Calculated properties

revPBE+D3(BJ) run on ordered GaTe0.5Se0.5 (space group P3m1), two-dimensional structure, 2 layers finished: calculated electronic band gap = 1.18 eV [experiment: GaTe0.5Se0.5 (alloy, monoclinic, C2/m): band gap 1.8 eV (nanostructure, photoluminescence)]
hybrid DFT (HSE06) run on CdPSe3 (space group R-3) finished: calculated electronic band gap = 2.12 eV [experiment: band gap 2.28 eV (rhombohedral)]
DFT (r2SCAN) run on Y2ScInN4 (space group I-4m2), (100) surface, 4.8 Å film finished: calculated electronic band gap = 1.41 eV
PW91 run on zirconium silicate (ZrSiO4) (space group F-43m), (110)-oriented surface, 8.8 Å film finished: calculated electronic band gap = 1.06 eV [experiment: bulk ZrSiO4 (amorphous): band gap 6.0 eV]
DFT (PBEsol) run on ordered Si0.5Ge0.5 (space group P21) finished: calculated electronic band gap = 0.81 eV [experiment: Si0.5Ge0.5 (alloy, amorphous): optical gap 1.43 eV (film, hydrogenated a-Si,Ge:H, about 50 at.% Ge, magnetron sputtered, Tauc plot)]
HSE06@PBE run on beta-silicon nitride(0001) surface, 7.3 Å film finished: calculated electronic band gap = 3.27 eV [experiment: bulk Si3N4 (amorphous): band gap 5.0 eV (298 K)]
PBE+D3(BJ) run on ordered W0.25Mo0.75Te0.25S1.75 (space group Pm) finished: calculated electronic band gap = 0.00 eV
DFT (PBE) run on PdNi2 (space group P-3m1), (10-10) surface, 6.9 Å film finished: calculated electronic band gap = 0.00 eV
DFT (r2SCAN) run on TiCu (space group Pnma), (100) surface, 10.4 Å film finished: calculated electronic band gap = 0.00 eV
DFT (PBEsol) run on zincblende titanium carbide finished: calculated electronic band gap = 0.36 eV
BLYP run on rhombohedral bismuth(10-11) surface (space group R-3m), 18.9 Å film finished: calculated electronic band gap = 0.00 eV [experiment: bulk Bi (R-3m): smallest direct gap 0.01 eV (semimetal, gap at L point, approximate)]
WC run on MgZnCd4O6 (space group Cm) finished: calculated electronic band gap = 0.28 eV
DFT (r2SCAN) run on MgO, (001) film, about 8 Å thick, with Zn for the outermost Mg finished: calculated electronic band gap = 1.93 eV
PBE0@PBE run on HfO2 (space group P42/nmc), (100) surface, 5.3 Å film finished: calculated electronic band gap = 4.93 eV [experiment: bulk HfO2 (phase not stated): band gap 5.6 eV]
DFT (r2SCAN) run on β-PbLi(110) surface (space group Pm-3m), 12.6 Å film finished: calculated electronic band gap = 0.00 eV
DFT (PBE) run on VTiW2O8(010) surface (space group Cmmm), 10.3 Å film (remark: doubtful) finished: calculated electronic band gap = 0.00 eV
DFT (PBEsol) run on BaSi2, (11-20) film, about 10 Å thick, with Ca for the outermost Ba finished: calculated electronic band gap = 0.00 eV
HSE06@PBE run on β-germanium nitride(0001) surface, 7.7 Å film finished: calculated electronic band gap = 2.03 eV
DFT (PBEsol) run on InAlSc4N6(010) surface (space group C2/m), 14.1 Å film finished: calculated electronic band gap = 0.51 eV
DFT (PBE) run on cadmium sulfide (CdS) (space group P63mc) finished: calculated electronic band gap = 1.07 eV [experiment: CdS (sphalerite, F-43m): band gap 2.42 eV (298 K)]
DFT (PBE) run on Al3GaN4 (space group P-43m) finished: calculated electronic band gap = 3.31 eV [experiment: Al0.75Ga0.25N (alloy, wurtzite, P63mc): band gap 5.25 eV (film, 300 K, deep-UV photoluminescence)]
DFT (r2SCAN) run on hafnium germanate (HfGeO4) (space group I41/a) finished: calculated electronic band gap = 5.02 eV
DFT (LDA) run on tantalum pentoxide (Ta2O5) (space group C2/m) finished: calculated electronic band gap = 1.98 eV [experiment: Ta2O5 (phase not stated): band gap 4.2 eV (300 K)]
hybrid DFT (HSE06) run on ordered In0.5Ga0.5As (space group Cm) finished: calculated electronic band gap = 0.51 eV [experiment: In0.5Ga0.5As (alloy, F-43m): band gap 0.72 eV (polycrystal, 300 K, direct, n = 5e16 to 2.5e18 cm-3, photoconductivity)]